Calculated properties

Calculations on ordered Sn0.25Ge0.75 (space group R3m, No. 160) with DFT (PBEsol) yield a lattice constant a of 4.174 Å, a c-axis lattice parameter of 20.49 Å, a D_calc of 5.423 g/cm³ and a mean nearest-neighbour distance of 2.511 Å.
With r2SCAN meta-GGA, we obtain for MgCdHg2Te4 (space group Pmm2, No. 25) (+1.5% uniaxial strain along [001]) a lattice constant a of 4.614 Å, a b-axis lattice constant of 9.217 Å, a c-axis lattice parameter of 6.605 Å, a D_calc of 6.197 g/cm³, a mean nearest-neighbour distance of 2.822 Å and a minimum first-shell distance around Hg of 2.847 Å.
Calculations on Cs2AgGaCl6 (space group P-3m1, No. 164) (+1.6% uniaxial strain along [0001]) with DFT (PBE) yield a lattice constant a of 7.399 Å, a c-axis lattice parameter of 6.844 Å, a D_calc of 3.357 g/cm³, a mean nearest-neighbour distance of 2.708 Å, a minimum first-shell distance around Ag of 2.793 Å and a d_max from Ag to its first coordination shell of 2.793 Å.
With DFT (PBE), we obtain for NbNiAl2 (space group I-4m2, No. 119) a lattice constant a of 3.803 Å, a c-axis lattice parameter of 8.203 Å, a D_calc of 5.754 g/cm³ and a mean nearest-neighbour distance of 2.689 Å.
With PBE+D3(BJ), we obtain for TiSn3S5Se3 (space group P3m1, No. 156) (-1.2% uniaxial strain along [1-100]) a lattice constant a of 3.627 Å, a c-axis lattice parameter of 23.54 Å, a D_calc of 4.925 g/cm³, a minimum first-shell distance around Sn of 2.562 Å, a d_max from Sn to its first coordination shell of 2.676 Å and an average strain perpendicular to the loading direction of 0.311 %.
With DFT (PBEsol), we obtain for monoclinic cadmium orthotellurate (-1.5% biaxial strain in the (010) plane) a lattice constant a of 5.433 Å, a b-axis lattice constant of 5.745 Å, a c-axis lattice parameter of 9.625 Å, a D_calc of 7.506 g/cm³, a mean nearest-neighbour distance of 2.032 Å and a minimum first-shell distance around O of 1.929 Å. Experiment gives Cd3TeO6 (P21/c) a = 5.499, b = 5.639 Å (X-ray diffraction, on the paper's own axes).
With r2SCAN meta-GGA, we obtain for an isolated sheet of tungsten diselenide a lattice constant a of 3.314 Å, a mean nearest-neighbour distance of 2.534 Å and a thickness between the outermost atoms of 3.322 Å.
With PBE+U, we obtain for NaGd3GeS7 (space group P63, No. 173) a lattice constant a of 10.07 Å and a c-axis lattice parameter of 5.878 Å. Measurements on it find a = 9.865, c = 5.801 Å (hexagonal, single crystal).
With DFT (PBEsol), we obtain for Ti2ZnSn (space group Pmmm) a lattice constant a of 2.924 Å, a b-axis lattice constant of 4.017 Å, a c-axis lattice parameter of 5.688 Å, a D_calc of 6.954 g/cm³, a mean nearest-neighbour distance of 2.758 Å and a minimum first-shell distance around Ti of 2.682 Å.
Calculations on Ag4CuNiSn2 (space group Pm, No. 6) (+1.6% biaxial strain in the (100) plane) with DFT (PBE) yield a lattice constant a of 5.135 Å, a b-axis lattice constant of 4.682 Å, a c-axis lattice parameter of 5.921 Å, a D_calc of 9.236 g/cm³, a mean nearest-neighbour distance of 2.766 Å and a minimum first-shell distance around Ni of 2.705 Å.
With DFT (PBEsol), we obtain for WPt6Al6 (space group Cm, No. 8) (-1% biaxial strain in the (001) plane) a lattice constant a of 10.27 Å, a b-axis lattice constant of 7.623 Å, a c-axis lattice parameter of 6.418 Å, a D_calc of 12.32 g/cm³, a mean nearest-neighbour distance of 2.519 Å and a minimum first-shell distance around W of 2.619 Å.
With DFT (PBEsol), we obtain for ZrNiSi2 (space group Pmn21, No. 31) (+1.5% biaxial strain in the (100) plane) a lattice constant a of 3.802 Å, a b-axis lattice constant of 5.729 Å, a c-axis lattice parameter of 5.255 Å, a D_calc of 5.980 g/cm³, a mean nearest-neighbour distance of 2.444 Å and a minimum first-shell distance around Zr of 2.725 Å.
Calculations on PtPd2NiSi4 (space group Pm, No. 6) (+1% biaxial strain in the (010) plane) with DFT (PBEsol) yield a lattice constant a of 5.494 Å, a b-axis lattice constant of 3.420 Å, a c-axis lattice parameter of 5.995 Å, a D_calc of 8.533 g/cm³, a mean nearest-neighbour distance of 2.381 Å and a minimum first-shell distance around Ni of 2.353 Å.
With DFT (PBE), we obtain for TaSi2CGe2 (space group P3m1, No. 156) (-4.5% biaxial strain in the (0001) plane) a lattice constant a of 3.378 Å, a c-axis lattice parameter of 20.50 Å, a D_calc of 6.463 g/cm³, a mean nearest-neighbour distance of 2.160 Å, a minimum first-shell distance around C of 1.924 Å and a d_max from C to its first coordination shell of 2.059 Å.
Calculations on InGa3PAs3 (space group Pmm2, No. 25) (+1.5% uniaxial strain along [010]) with DFT (PBE) yield a lattice constant a of 4.102 Å, a b-axis lattice constant of 8.319 Å, a c-axis lattice parameter of 5.767 Å, a D_calc of 4.891 g/cm³, a mean nearest-neighbour distance of 2.473 Å and a minimum first-shell distance around In of 2.565 Å.
With DFT (PBE), we obtain for GaIn3PAs3 (space group Amm2, No. 38) a lattice constant a of 4.254 Å, a b-axis lattice constant of 8.519 Å, a c-axis lattice parameter of 12.06 Å, a D_calc of 5.089 g/cm³ and a mean nearest-neighbour distance of 2.543 Å.
With DFT (PBE), we obtain for 4H-zinc sulphide (+3.6% biaxial strain in the (0001) plane) a lattice constant a of 3.987 Å, a c-axis lattice parameter of 12.34 Å, a D_calc of 3.809 g/cm³, a mean nearest-neighbour distance of 2.366 Å, a minimum first-shell distance around Zn of 2.364 Å and a d_max from Zn to its first coordination shell of 2.413 Å. In experiments on unstrained ZnS (4H, P63mc), a = 3.814, c = 12.46 Å. In experiments on unstrained ZnS (phase not stated), the density is 4.08 g/cm³ (CVD).
Calculations on ordered Zr0.25Ti0.75O2 (space group P2/m, No. 10) (-2% biaxial strain in the (010) plane) with r2SCAN meta-GGA yield a lattice constant a of 4.560 Å, a b-axis lattice constant of 3.086 Å, a c-axis lattice parameter of 9.142 Å, a D_calc of 4.683 g/cm³, a mean nearest-neighbour distance of 1.940 Å and a minimum first-shell distance around O of 1.918 Å.
With DFT (PBEsol), we obtain for YAl2N3 (space group Cmc21) (-1% uniaxial strain along [010]) a lattice constant a of 10.16 Å, a b-axis lattice constant of 5.690 Å, a c-axis lattice parameter of 5.120 Å, a D_calc of 4.147 g/cm³, a mean nearest-neighbour distance of 1.945 Å and a minimum first-shell distance around Y of 2.247 Å.
Calculations on Ta2NbSi6 (space group C222, No. 21) with DFT (PBE) yield a lattice constant a of 4.810 Å, a b-axis lattice constant of 8.336 Å, a c-axis lattice parameter of 6.607 Å, a D_calc of 7.813 g/cm³ and a mean nearest-neighbour distance of 2.586 Å.
Calculations on Pt4CuAl10 (space group I4/mmm) (-2.4% uniaxial strain along [110]) with DFT (PBE) yield a lattice constant a of 4.143 Å, a c-axis lattice parameter of 29.97 Å, a D_calc of 7.195 g/cm³, a mean nearest-neighbour distance of 2.550 Å, a minimum first-shell distance around Pt of 2.561 Å and a d_max from Pt to its first coordination shell of 2.569 Å.
Calculations on InGa2AlSb4 (space group R3m) with DFT (PBEsol) yield a lattice constant a of 4.406 Å, a c-axis lattice parameter of 43.19 Å, a D_calc of 5.272 g/cm³, a mean nearest-neighbour distance of 2.672 Å, a minimum first-shell distance around Ga of 2.650 Å and a d_max from Ga to its first coordination shell of 2.680 Å.
Calculations on tungsten telluride (space group Pmn21, No. 31) (+1% uniaxial strain along [010]) with r²SCAN+D3(BJ) yield a lattice constant a of 3.494 Å, a b-axis lattice constant of 6.336 Å, a c-axis lattice parameter of 14.19 Å, a D_calc of 9.284 g/cm³, a mean nearest-neighbour distance of 2.743 Å and a minimum first-shell distance around W of 2.703 Å. In the lab, WTe2 (orthorhombic Td, Pmn21) shows a = 3.496, b = 6.282, c = 14.073 Å (earlier experimental lattice parameter, on the paper's own axes). In the lab, unstrained WTe2 (Pmn21) shows a density of 9.43 g/cm³.
Calculations on IrCo2NiAl4 (space group P4/mmm, No. 123) with DFT (PBEsol) yield a lattice constant a of 2.899 Å, a c-axis lattice parameter of 11.39 Å, a D_calc of 8.267 g/cm³ and a mean nearest-neighbour distance of 2.479 Å.